At the r2SCAN meta-GGA level, TaB2 (P63/mmc) shows an energy of formation of -0.69 eV/atom. When TaB2 (hexagonal, P6/mmm) is measured, the formation enthalpy is -209.3 kJ/mol. At the DFT (PBE) level, trigonal Na3ClI2 (P-3m1) shows an elastic constant C13 of 11.87 GPa, an elastic constant C33 of 28.21 GPa and an elastic constant C44 of 10.91 GPa. According to DFT (PBEsol), trigonal ordered Cd0.25Mg0.75S (P3m1) has a volume of 23.1 Å³/atom. At the Stillinger-Weber (force field) level, Cd5HgSe3Te3 (Cm) (+1% uniaxial strain along [100], other dimensions held) shows an energy relative to the unstrained cell of 0.756 meV/atom and a uniaxial stress, positive in tension of 0.785 GPa. According to DFT (PBEsol), trigonal MoNbN2 (P-3m1) has an energy of formation of -0.90 eV/atom. At the PET-OMat-S+D3(BJ) (machine-learned potential) level, rhombohedral Cs6OCl4 (R-3c) (-1% biaxial strain in the (0001) plane) shows a volume of 38.2 Å³/atom. Experimentally, unstrained Cs6OCl4 (R-3c) has a volume of 38.18 Å³/atom (diffraction). According to revTPSS, Pt3PdGe2Si2 (Pm) has a calculated band gap of 0.00 eV. At the DFT (PBEsol) level, CoNi2Cu2 (R3m) shows a volume of 10.7 Å³/atom.